Calculated properties

[RPBE] (10-10) D019 MoCo₃ surface, t_film = 4.4 Å: magnetic moment = 0.6 μB/atom
[DFT (r2SCAN)] AgCuIn4 (space group I422), (100) surface, 13.5 Å film: density of states within about 0.2 eV of the Fermi level = 0.380 states/eV per atom
[DFT (PBE)] NbN, (10-10) film, about 8 Å thick, with In for the outermost Nb: density of states within about 0.2 eV of the Fermi level = 0.329 states/eV per atom
[rigid-ion Morse (force field)] (0001) alpha-quartz germanium dioxide surface (space group #154), t_film = 9.6 Å: surface energy = 1.2 J/m2
[DFT (r2SCAN)] (110) CuAu-type LiBi surface, t_film = 9.4 Å: density of states within about 0.2 eV of the Fermi level = 0.489 states/eV per atom
[MEAM (force field)] Fe3Ni2 (space group Immm) (remark: doubtful: it relaxed to a cell whose proportions differ from the given one's by over 8%): lowest optical phonon at the zone centre (negative if imaginary) = 122.1 cm⁻¹
[DFT (PBE)] In₂GaAlP₄ (space group #8): calculated band gap = 1.0 eV [lab value: Al0.25Ga0.25In0.5P (alloy, F-43m): band gap = 2.25 eV (disordered alloy, at direct-indirect crossover composition)]
[optB88-vdW] NbMo3Se8 (space group Imm2), W substituting for Mo (site 2 of 2), 1 in 6 (remark: doubtful: the average over energy may be far from the value at the Fermi level itself, and can even change the other way): density of states within about 0.4 eV of the Fermi level = 0.273 states/eV per atom
[AM05] TiNb₂MoSi₈ (space group #21), neutral vacant silicon site (Va_Si) (next to 1 Mo, 3 Nb, 9 Si and 1 Ti), supercell size: 24 atoms: density of states within about 0.4 eV of the Fermi level = 0.388 states/eV per atom
[DFT (PBEsol)] AgO (space group P42/mmc), B substituting for O, under -0.8% of biaxial strain in the (001) plane, 5% B: density of states within about 0.4 eV of the Fermi level = 0.452 states/eV per atom
[DFT (r2SCAN)] (11-20) β-sodium disulfide surface, t_film = 4.5 Å: surface energy = 0.4 J/m2
[HSE06@PBE] (11-20) InGaN₂ surface (space group #156), t_film = 6.7 Å: calculated smallest direct gap = 1.815 eV [lab value: In0.5Ga0.5N (alloy, wurtzite, P63mc): band gap = 1.75 eV (film, 295 K, optical absorption)]
[HSE03] MgCdPI (space group P3m1), neutral P-on-I antisite, under -1% of biaxial strain in the (0001) plane (on the ordered crystal's own axes), 36-atom cell (remark: doubtful): calculated widest gap near the Fermi level = 0.883 eV, net spin moment of the cell = 2 μB
[DFT (PBEsol)] SnGe2SeTe2 (space group P3m1), (11-20) surface, 6.3 Å film: surface energy = 0.5 J/m2
[DFT (PBEsol)] TiNbGe2 (space group Cmmm): formation energy = -0.4 eV/atom
[DFT (PBE)] Ni2Ge (space group Pnma): volume = 12 Å³/atom
[hybrid DFT (HSE06)] hafnium titanate (space group #31): calculated widest gap near the Fermi level = 4.976 eV, calculated gap between filled and empty levels = 4.976 eV [lab value: HfTiO4 (orthorhombic, Pbcn): optical gap = 3.42 eV (film, annealed, indirect allowed transition, XPS Hf:Ti 0.38:0.62, optical absorption)]
[SevenNet-l3i5 (machine-learned potential)] (100) GaAlAs₂ surface (space group #31), t_film = 4.0 Å: surface energy = 0.5 J/m2
[DFT (PBE)] Ni2AuSn (space group Fm-3m): lowest optical phonon at the zone centre (negative if imaginary) = 126.5 cm⁻¹
[DFT (r2SCAN)] PbSiGe₂ (space group #160), gallium replacing silicon (Ga_Si), 1-in-7 replacement: density of states within about 0.4 eV of the Fermi level = 0.133 states/eV per atom
[HSE06@PBE] β-gallium(II) sulfide (space group #194), sheet, 2-layer: ionization potential = 6.5 eV [lab value: GaS (P63/mmc): ionisation energy = 6.5 eV (ultraviolet photoemission in ultrahigh vacuum)]
[SevenNet-0 (machine-learned potential)] MgHgF₄ (space group #65), neutral vacant fluorine site (Va_F) (2-fold site), 24-atom supercell at -0.8% (100) epitaxial strain ({110} in tetragonal indexing), pure-element chemical potentials: formation energy = 2.9 eV
[r²SCAN+rVV10] WVS₂Se₂ (space group #156), neutral antisite sulfur on the vanadium sublattice (S_V), 24-atom host supercell, chemical potentials taken from the elemental phases (remark: doubtful: it includes the strain energy of another functional's geometry): formation energy = 5.3 eV
[PET-MAD-S 1.6 (machine-learned potential)] (010) Th₂SiGe surface (space group #26), t_film = 11.7 Å: surface energy = 1.4 J/m2
[DFT (r2SCAN)] (010) HfSnO₄ surface (space group #11), t_film = 7.0 Å: ionization potential = 7.5 eV
[HSE06@PBE] Mg₄I₅Br₃ (space group #8), sheet, 1 monolayer: calculated smallest direct gap = 4.716 eV
[DFT (PBEsol)] (100) zirconium titanate surface (space group #31), t_film = 7.8 Å: ionization potential = 7.4 eV
[DFT (PBEsol)] Pd2Ni3 (space group Immm), (001) surface, 20.3 Å film (remark: doubtful: it includes the strain energy of another functional's geometry): surface energy = 2.1 J/m2
[DFT (PBE)] AlN (space group F-43m), (110) surface, 9.3 Å film: ionization potential = 5.7 eV [lab value: AlN (P63mc): ionisation energy = 9.5 eV (air-exposed epitaxial film, unchanged after sputter and anneal, synchrotron ARUPS)]
[r²SCAN+D3(BJ)] (11-20) Zn₂SSe surface (space group #156), t_film = 5.8 Å: electron affinity = 3.3 eV
[DFT (PBEsol)] Cd₄TeS₃ (space group #215): shear modulus (Hill average) = 16.26 GPa, Young's modulus (Hill average) = 44.44 GPa, energy of mixing from CdTe and CdS in the F-43m structure = 30.13 meV/atom, Poisson's ratio (Hill average) = 0.366, longitudinal speed of sound in a polycrystal = 3.858 km/s, transverse speed of sound in a polycrystal = 1.771 km/s
[DFT (PBE)] (11-20) HfMoCN surface (space group #156), t_film = 4.5 Å: density of states within about 0.2 eV of the Fermi level = 0.758 states/eV per atom